Computed values

Compound & Space group & System & observed & Functional & Theoretical band-gap energy [eV] \\
\hline
strontium copper bismuth selenide SrCuBiSe3 & P21/m, #11 & - & - & HISS+SOC & 1.13 \\
lutetium scandium hafnium nitride Lu2ScHfN4 & Cmmm, #65 & - & - & hybrid DFT (HSE06) & 0.00 \\
magnesium nickel arsenide Mg2Ni3As & P63/mmc, #194 & (10-10) surface, slab thickness = 4.3 Å & - & HSEsol & 0.00 \\
AgTeI & C2/m & (110) surface, 11.7 Å film & - & hybrid DFT (HSE06) & 0.00 \\
RuB2 & Pmmn & (100) surface, 10.0 Å film & bulk RuB2 (orthorhombic layered, puckered boron honeycomb, Pmmn): band gap = 0 eV (metallic, no gap) & hybrid DFT (HSE06) & 0.00 \\
In2Sb2SeS & Pm & - & - & TPSSh & 1.43 \\
SrAu2Al2 & - & (100) film, about 9 Å thick (on the ordered crystal's own axes), with Ge for the outermost Al & - & HISS+SOC & 0.00 \\
Zr3PdZn2 & P4/mmm & (110) surface, 9.4 Å film & - & hybrid DFT (HSE06) & 0.00 \\
nickel boride Ni2B & Fm-3m, #225 & - & Ni2B (I4/mcm): band gap = 0 eV (metallic, no gap) & r2SCAN+rVV10 & 0.00 \\
Ni8Al & I4/mmm & (001) surface, 3.5 Å film & - & hybrid DFT (HSE06) & 0.00 \\
intermetallic Mn2PtAg & F222, #22 & - & - & DFT (r2SCAN) & 0.00 \\
cadmium tin selenide Cd2SnSe4 & I-4, #82 & - & - & hybrid DFT (HSE06) & 1.73 \\
intermetallic Pt2Sn3 & R-3c, #167 & - & - & mBEEF & 0.00 \\
intermetallic IrNi4 & I4/m, #87 & (101) surface, slab thickness = 9.0 Å & - & hybrid DFT (HSE06) & 0.00 \\
hafnium tantalum gallium silicide Hf4Ta4GaSi3 & P2, #3 & - & - & hybrid DFT (HSE06) & 0.00 \\
Ag2GaBS4 & I-4 & - & - & hybrid DFT (HSE06) & 2.79 \\